r2SCAN gives PbSn(PO4)2 (space group P21/c) (remark: without LO-TO splitting) a maximum zone-center phonon frequency (no LO-TO splitting) of 1182 cm⁻¹.
r2SCAN gives Ca2AlTiSi2O9F (space group P1, #1) (remark: without LO-TO splitting) a maximum zone-center phonon frequency (no LO-TO splitting) of 1003 cm⁻¹.
r2SCAN+rVV10 gives tetradymite (Bi2Te2S) (space group R-3m) (remark: without LO-TO splitting) a maximum zone-center phonon frequency (no LO-TO splitting) of 203 cm⁻¹.
r2SCAN gives SrCu3Ru4O12 (space group Im-3, #204) (remark: without LO-TO splitting) a maximum zone-center phonon frequency (no LO-TO splitting) of 590 cm⁻¹.
r2SCAN+U gives Sr3Hf2VO9 (space group C2/m, #12) (remark: has imaginary modes; without LO-TO splitting) a maximum zone-center phonon frequency (no LO-TO splitting) of 860 cm⁻¹.
r2SCAN gives CrThS3 (space group Pnma, #62) (remark: without LO-TO splitting) a maximum zone-center phonon frequency (no LO-TO splitting) of 356 cm⁻¹.
r2SCAN+rVV10 predicts that ZrWMoO8 (space group P3m1, #156) (remark: has imaginary modes; without LO-TO splitting) has a maximum zone-center phonon frequency (no LO-TO splitting) of 1039 cm⁻¹.
r2SCAN+U predicts that TlCrMo2O8 (space group Pnma, #62) (remark: without LO-TO splitting) has a maximum zone-center phonon frequency (no LO-TO splitting) of 981 cm⁻¹.
r2SCAN gives TlBS3 (space group P2_1/c, #14) (remark: without LO-TO splitting) a maximum zone-center phonon frequency (no LO-TO splitting) of 746 cm⁻¹.
r2SCAN+rVV10 gives Ba2CrS4 (space group Pnma) (remark: without LO-TO splitting) a maximum zone-center phonon frequency (no LO-TO splitting) of 480 cm⁻¹.
r2SCAN predicts that ZrRu3C (space group Pm-3m, #221) (remark: without LO-TO splitting) has a maximum zone-center phonon frequency (no LO-TO splitting) of 504 cm⁻¹.
r2SCAN gives pyrostilpnite (Ag3SbS3) (remark: without LO-TO splitting) a maximum zone-center phonon frequency (no LO-TO splitting) of 343 cm⁻¹. As measured, Ag3SbS3 (R3c) has a highest zone-centre phonon of 322 cm⁻¹ (powder, 77 K, infrared absorption).
r2SCAN gives Cs2Li3GaO4 (space group Ibam, #72) (remark: without LO-TO splitting) a maximum zone-center phonon frequency (no LO-TO splitting) of 635 cm⁻¹.
r2SCAN gives SrZr(PO4)2 (space group P-1) (remark: without LO-TO splitting) a maximum zone-center phonon frequency (no LO-TO splitting) of 1207 cm⁻¹.
r2SCAN predicts that Ti8ON4 (space group P-4m2, #115) (remark: without LO-TO splitting) has a maximum zone-center phonon frequency (no LO-TO splitting) of 657 cm⁻¹.
r2SCAN gives RuIn3 (space group P4_2/mnm, #136) (remark: without LO-TO splitting) a maximum zone-center phonon frequency (no LO-TO splitting) of 246 cm⁻¹.
r2SCAN predicts that dolomite-type BaTi(BO3)2 (space group R-3) (remark: without LO-TO splitting) has a maximum zone-center phonon frequency (no LO-TO splitting) of 1233 cm⁻¹.
r2SCAN+U predicts that CoPtRuO6 (space group P-31c, #163) (remark: without LO-TO splitting) has a maximum zone-center phonon frequency (no LO-TO splitting) of 620 cm⁻¹.
r2SCAN+rVV10 predicts that InGeS3 (space group P-31m, #162) (remark: without LO-TO splitting) has a maximum zone-center phonon frequency (no LO-TO splitting) of 391 cm⁻¹.
r2SCAN+rVV10 gives HgCd3S4 (space group Pmn21) (remark: without LO-TO splitting) a maximum zone-center phonon frequency (no LO-TO splitting) of 299 cm⁻¹.
r2SCAN predicts that CaBi2SnO6 (space group R3, #146) (remark: without LO-TO splitting) has a maximum zone-center phonon frequency (no LO-TO splitting) of 621 cm⁻¹.
r2SCAN gives Mg2RhH5 (space group P4/nmm, #129) (remark: has imaginary modes; without LO-TO splitting) a maximum zone-center phonon frequency (no LO-TO splitting) of 2017 cm⁻¹.
r2SCAN gives AgTeF6 (space group Fm-3m, #225) (remark: without LO-TO splitting) a maximum zone-center phonon frequency (no LO-TO splitting) of 461 cm⁻¹.
r2SCAN predicts that SrNbF6 (space group R-3m, #166) (remark: without LO-TO splitting) has a maximum zone-center phonon frequency (no LO-TO splitting) of 631 cm⁻¹.
r2SCAN+U gives Ba3Fe2ZrO8 (space group P-3m1) (remark: has imaginary modes; without LO-TO splitting) a maximum zone-center phonon frequency (no LO-TO splitting) of 792 cm⁻¹.
r2SCAN predicts that KCu4S3 (space group P4/mmm, #123) (remark: without LO-TO splitting) has a maximum zone-center phonon frequency (no LO-TO splitting) of 291 cm⁻¹.
r2SCAN+rVV10 predicts that WMo2S6 (space group P-6m2) (remark: without LO-TO splitting) has a maximum zone-center phonon frequency (no LO-TO splitting) of 473 cm⁻¹.
r2SCAN gives Ba3TmRu2O9 (space group P63/mmc) (remark: without LO-TO splitting) a maximum zone-center phonon frequency (no LO-TO splitting) of 795 cm⁻¹.
r2SCAN+U predicts that Mg10FeO11 (space group P-1, #2) (remark: without LO-TO splitting) has a maximum zone-center phonon frequency (no LO-TO splitting) of 610 cm⁻¹.
r2SCAN predicts that BaGdF5 (space group C2/c, #15) (remark: without LO-TO splitting) has a maximum zone-center phonon frequency (no LO-TO splitting) of 445 cm⁻¹.
r2SCAN gives Sr2GaSbO6 (space group I4/m) (remark: without LO-TO splitting) a maximum zone-center phonon frequency (no LO-TO splitting) of 784 cm⁻¹.
r2SCAN predicts that AgRuF6 (space group P-31c, #163) (remark: without LO-TO splitting) has a maximum zone-center phonon frequency (no LO-TO splitting) of 678 cm⁻¹.